TlCaTeI, Br incorporated on the I sublattice in a sheet, 1/9 substitution by r²SCAN → substitution energy E_sub -0.6 eV
RbCuMnTeS (C2221) by PET-OMat-S (machine-learned potential) (remark: not the ground state) → mean atomic volume 27 Å3/atom
KNaCdPbS4 (C2) by GGA-PBEsol (remark: doubtful: it relaxed to a cell whose proportions differ from the given one's by over 8%) → theoretical bandgap 1.3 eV
HfBaP2 (No. 166) by HSE → density of electronic states g(E) within roughly 0.4 eV on either side of the Fermi level 0.099 states/eV per atom
WPt5Cu4 (P4/mmm) by PET-OMat-S (machine-learned potential) → bulk modulus K 196 GPa
Rh2AsBi (100) (No. 14), film thickness 7.6 Å by WC (remark: doubtful: it includes the strain energy of another functional's geometry) → surface formation energy 0.7 J/m^2
Pb3Sr (No. 221) by GGA-PBEsol → density of electronic states g(E) within roughly 0.4 eV on either side of the Fermi level 0.431 states/eV per atom, polycrystalline shear modulus in the Voigt-Reuss-Hill approximation 23.66 GPa, Young's modulus (Voigt–Reuss–Hill average) 59.68 GPa, C11 66.58 GPa, C12 29.23 GPa, C44 27.71 GPa
Hf4Ca4O11 (No. 6), Y incorporated on the Hf sublattice (6-fold site), 1/8 substitution by GGA-PBEsol → net spin magnetic moment per cell 1 Bohr magnetons, maximum spin magnetic moment on a single atom 0.032 Bohr magnetons
α-Li2IrO3 (C2/m), (010) surface, 12.6 Å film by DFT-LDA (remark: doubtful: the gap is so narrow that the bands may be crossed or inverted) → theoretical bandgap 0.1 eV [observed: bulk Li2IrO3 (C2/m): band gap 0.34 eV (optical conductivity onset)]
Y2Ru2BSi2 (C2/m), C substituting for B, 1 in 4 by GGA-PBEsol → substitution energy E_sub 0.2 eV
ordered In0.4Al0.6Sb (No. 119) by r²SCAN → lattice constant a 4.472 Å, length of lattice vector c 31.62 Å
wolframite-type ScTaO4 (P2/c), H substituting for O (next to 2 Sc and 1 Ta), 1 in 16 by HSE → substitution energy E_sub 5.8 eV
ScRu4Sn3 (I4/mmm), (100) surface, 11.2 Å film by r²SCAN → density of electronic states g(E) within roughly 0.2 eV on either side of the Fermi level 0.495 states/eV per atom
Al2Ga6N5P3 (No. 6), C incorporated on the P sublattice (site 1 of 3), 1/6 substitution by WC (remark: doubtful) → net spin magnetic moment per cell 0.105 Bohr magnetons, maximum spin magnetic moment on a single atom 0.048 Bohr magnetons
AuAgS2 (No. 2), Zn incorporated on the Ag sublattice, 1/9 substitution by r2SCAN+rVV10 (remark: doubtful: it includes the strain energy of another functional's geometry) → substitution energy E_sub -0.6 eV
Sc7ZrMg6 (No. 38) by PET-MAD-S 1.6 (machine-learned potential) → mean atomic volume 24 Å3/atom
Mo4W2C5Si (No. 156), Sb incorporated on the Si sublattice, 1/4 substitution by rVV10 (remark: doubtful: it includes the strain energy of another functional's geometry) → substitution energy E_sub 2.6 eV
D022 vanadium trialuminide, Si incorporated on the vanadium sublattice, 1/9 substitution by rev-vdW-DF2 → density of electronic states g(E) within roughly 0.4 eV on either side of the Fermi level 0.451 states/eV per atom
Ag3Pd4 (001) (No. 139), film thickness 14.0 Å by GGA-PBEsol → density of electronic states g(E) within roughly 0.2 eV on either side of the Fermi level 0.972 states/eV per atom
infinite-layer CuCaO2, Nb incorporated on the Cu sublattice, 1/8 substitution by N12 → density of electronic states g(E) within roughly 0.4 eV on either side of the Fermi level 0.203 states/eV per atom
Pb2CsF5 (100) (No. 139), film thickness 7.1 Å by HSEsol (remark: doubtful: the cell's symmetry or starting geometry may have kept it from a lower structure) → theoretical minimum direct band gap 3.365 eV
SrPdAuSi2 (I-4m2), (100) surface, 8.7 Å film by DFT-LDA (remark: doubtful: it includes the strain energy of another functional's geometry) → surface formation energy 1.2 J/m^2
Pt2RuSc3 (No. 164) by r²SCAN → theoretical bandgap 0.0 eV
ZrMnCuS4 (No. 74) by PBEsol+DMFT → maximum PM-phase persistent d-shell moment 3.918 Bohr magnetons, maximum equal-time d-shell moment 4.046 Bohr magnetons
InAg4Au (100) (No. 12), film thickness 13.0 Å by r2SCAN+SOC → density of electronic states g(E) within roughly 0.2 eV on either side of the Fermi level 0.267 states/eV per atom
NbRu3Ni2Al4 (Amm2), (010) surface, 8.4 Å film by r²SCAN → workfunction 4.9 eV
ordered InP0.5As0.5 (No. 156), neutral vacancy on the As sublattice, 36-atom simulation cell by r²SCAN → average nearest-neighbor outward relaxation at the defect site -0.209 Å, maximum atomic displacement in the host lattice 0.449 Å
GaMoO3 (110) (No. 15), film thickness 13.4 Å by r2SCAN+rVV10 (remark: not the ground state; doubtful: it includes the strain energy of another functional's geometry) → surface formation energy 1.2 J/m^2
La2Pd6P (R-3m) by GGA-PBEsol → bulk modulus K 136 GPa
Cu4AgPt2 (No. 160) by r²SCAN → enthalpy of formation -0.1 eV per atom
RbAuS2 (Cmcm), (100) surface, 14.2 Å film by mBEEF → theoretical minimum direct band gap 1.292 eV
wolframite-type nickel tungstate, Li incorporated on the Ni sublattice, 1/4 substitution by optPBE-vdW (remark: not the ground state) → theoretical electronic gap between occupied and empty levels 0.000 eV